Simulation summary

r²SCAN run on Ag₂UO₂F₄ [No. 12] finished: electron mass (along c) = 11 m_e
r²SCAN run on LaFe₂GeP [No. 107] finished: largest spin moment within a sphere = 2.43 μB, best other order less best altermagnet = -146 meV per magnetic atom
r²SCAN run on CsSi3O6(OH) [P212121] finished: hole mass (along c) = 11 m_e, hole mass (along a) = 35 m_e
r²SCAN run on TaFe5Al4 [P4/mmm] finished: resistivity times mean free path along worst axis = 44.4 ×10⁻¹⁶ Ω m²
r²SCAN run on Ca₁₄Zn₄Al₁₂O₃₅ [No. 196] finished: nearest neighbours (Al–O) = 1.76 Å, nearest neighbours (Zn–O) = 2.00 Å, nearest neighbours (Ca–O) = 2.27 Å
r²SCAN+U run on paramontroseite vanadium(IV) oxide finished: shear modulus = 72.6 GPa, Young's modulus = 187 GPa, Poisson ratio = 0.29, density = 4.27 g/cm³, hydrostatic bulk modulus = 122 GPa, universal anisotropy index = 1.8; vs observed: density = 4 g/cm³ (paramontroseite, orthorhombic); VO2 (monoclinic M1, P21/c): bulk modulus = 213 GPa (300 K, high-pressure powder XRD)
r²SCAN run on Rb₃Mg₂CdF₉ [No. 164] finished: mean Bader basin volume (Rb) = 22.2 Å³, mean Bader basin volume (Mg) = 4.6 Å³, mean Bader basin volume (Cd) = 13.5 Å³, mean Bader basin volume (F) = 14.2 Å³
r²SCAN run on BaAuInGe₂ [No. 107] finished: electrons per atom (filled shells, Ba 5p) = 6.0, band centre from the Fermi level (filled shells, Ba 5p) = -13.71 eV, electrons per atom (filled shells, Au 5d) = 9.6, band centre from the Fermi level (filled shells, Au 5d) = -5.03 eV, electrons per atom (filled shells, In 5s) = 1.3, band centre from the Fermi level (filled shells, In 5s) = -5.59 eV
r²SCAN run on Ba₃ZnGa₃ [No. 12] finished: mean Bader charge (Ba) = 1.11 e, mean Bader charge (Zn) = -0.50 e, mean Bader charge (Ga) = -0.95 e
r²SCAN+U run on Co₃(C₂O₄)(SeO₃)₂ [No. 12] finished: shear modulus = 28.8 GPa, Young's modulus = 76.3 GPa, Poisson ratio = 0.32, density = 4.12 g/cm³, hydrostatic bulk modulus = 67.2 GPa, universal anisotropy index = 2.8
HSE run on Cu₆GaO₈Br [No. 225] finished: sizes of the largest moments within atomic spheres (Cu) = 0.71 μB, sizes of the largest moments within atomic spheres (O) = 0.11 μB
r²SCAN+U run on K₃PuF₆ [No. 14] finished: volume = 19.4 Å³/atom
r²SCAN run on gamma-BIBO finished: electrons per atom (filled shells, O 2p) = 4.9, band centre from the valence band top (filled shells, O 2p) = -3.52 eV
r²SCAN run on β-ZrNiH [No. 63] finished: plasma frequency = 4.61 eV, rms Fermi velocity = 4.49 ×10⁵ m/s, resistivity times mean free path = 11.0 ×10⁻¹⁶ Ω m², lowest plasma frequency = 2.67 eV, highest plasma frequency = 5.64 eV, resistivity times mean free path along best axis = 7.37 ×10⁻¹⁶ Ω m²
r²SCAN+rVV10 run on C₁₆H₁₄Cl₃N₃O [No. 2] finished: energy of formation = -0.14 eV/atom
r²SCAN run on Ta2V3Ge [R-3m] finished: states at the Fermi level per eV per atom of its element (Ta 5d) = 0.58, states at the Fermi level per eV per atom of its element (V 3d) = 1.01, states at the Fermi level per eV per atom of its element (Ge 4s) = 0.024, states at the Fermi level per eV per atom of its element (Ge 4p) = 0.12
r²SCAN run on CaMgIr4 [F-43m] finished: electrons per atom (filled shells, Ir 5d) = 8.1, band centre from the Fermi level (filled shells, Ir 5d) = -2.94 eV
r²SCAN run on MgZn6Al2 [Immm] finished: volume = 15.8 Å³/atom
r²SCAN run on Sr₆Ge₅N₂ [No. 59] finished: bulk modulus = 49 GPa
r²SCAN+rVV10 run on C₂₂H₂₄Er₂O₁₆ [No. 2] finished: elastic constant (C44) = 9.9 GPa, elastic constant (C55) = 5.4 GPa, elastic constant (C66) = 5.6 GPa, elastic constant (C14) = 2.0 GPa, elastic constant (C15) = 0.5 GPa, elastic constant (C16) = 1.2 GPa
r²SCAN run on Mg₃Rh₅B₂ [No. 127] finished: field gradient Vzz (B) = 0.39 ×10²¹ V/m², field gradient's asymmetry (B) = 0.20, quadrupole coupling size (B) = 0.382 MHz, highest NQR line (B) = 0.192 MHz
r²SCAN run on KHg2-type SrAl₂ finished: plasma frequency = 2.42 eV, rms Fermi velocity = 5.94 ×10⁵ m/s, resistivity times mean free path = 54.2 ×10⁻¹⁶ Ω m², lowest plasma frequency = 1.86 eV, highest plasma frequency = 3.09 eV, resistivity times mean free path along best axis = 35.7 ×10⁻¹⁶ Ω m²
r²SCAN+U run on CsFeMo2O8 [P-3m1] finished: energy of formation = -1.99 eV/atom
r²SCAN+rVV10 run on AgSnTeSe₄ [No. 74] finished: elastic constant (C11) = 70.0 GPa, elastic constant (C12) = 52.9 GPa, elastic constant (C13) = 40.6 GPa, elastic constant (C22) = 94.4 GPa, elastic constant (C23) = 54.7 GPa, elastic constant (C33) = 33.0 GPa